{"formula": "LiF", "xc": "LAK", "a [Å]": 3.995, "measured": "a = 4.01 Å"}
{"formula": "cubic InZrPd2", "sg": "Fm-3m, cubic", "xc": "PBE0", "a [Å]": 6.575, "measured": "a = 6.553 Å (polycrystal, powder X-ray diffraction)"}
{"formula": "CsDyCdSe3", "sg": "Cmcm", "xc": "vdW-DF-cx", "a [Å]": 4.219, "lattice constant b [Å]": 15.784, "cell parameter along the c axis [Å]": 10.979, "measured": "a = 4.242, b = 15.827, c = 11.083 Å (153 K, diffraction, on the paper's own axes)"}
{"formula": "Th2S3", "sg": "Pnma", "xc": "vdW-DF3-opt2", "a [Å]": 10.846, "lattice constant b [Å]": 3.918, "cell parameter along the c axis [Å]": 10.794, "measured": "a = 10.99, b = 3.96, c = 10.85 Å (diffraction, on the paper's own axes)"}
{"formula": "orthorhombic PbFeO4B", "sg": "Pnma, orthorhombic", "xc": "PBE+D3", "remark": "D3 may have made this false", "a [Å]": 6.642, "lattice constant b [Å]": 5.946, "cell parameter along the c axis [Å]": 8.770, "measured": "a = 7.009, b = 5.941, c = 8.334 Å (X-ray diffraction, on the paper's own axes)"}
{"formula": "tetragonal In2HgTe4", "sg": "I-42m, tetragonal", "xc": "r2SCAN+rVV10", "a [Å]": 6.217, "cell parameter along the c axis [Å]": 12.663, "measured": "a = 6.186, c = 12.37 Å (defect stannite)"}
{"formula": "orthorhombic In4Te3", "sg": "Pnnm, orthorhombic", "xc": "DFT-PBE", "a [Å]": 13.034, "lattice constant b [Å]": 16.050, "cell parameter along the c axis [Å]": 4.519, "measured": "a = 12.756, b = 15.63, c = 4.441 Å (diffraction, on the paper's own axes)"}
{"formula": "rock-salt RbI", "sg": "Fm-3m, cubic", "xc": "r2SCAN+D3", "a [Å]": 7.327, "measured": "a = 7.33 Å (rock salt, 298 K)"}
{"formula": "CdSiP2 chalcopyrite", "xc": "MS2", "a [Å]": 5.676, "cell parameter along the c axis [Å]": 10.448, "measured": "a = 5.678, c = 10.431 Å (chalcopyrite, 298 K)"}
{"formula": "pyrochlore Zr2Nd2O7", "xc": "PBE0", "a [Å]": 10.686, "measured": "a = 10.623 Å (pyrochlore, powder XRD)"}
{"formula": "monoclinic Zn2MoO7Te", "sg": "P2_1, monoclinic", "xc": "revPBE+D3", "remark": "D3 may have made this false", "a [Å]": 5.188, "lattice constant b [Å]": 8.395, "cell parameter along the c axis [Å]": 7.283, "angle between the a and c axes [deg]": 99.33}
{"formula": "chalcopyrite AlAgSe2", "sg": "I-42d, tetragonal", "xc": "DFT-PBE", "a [Å]": 6.027, "cell parameter along the c axis [Å]": 11.124, "measured": "a = 5.95, c = 10.75 Å (chalcopyrite)"}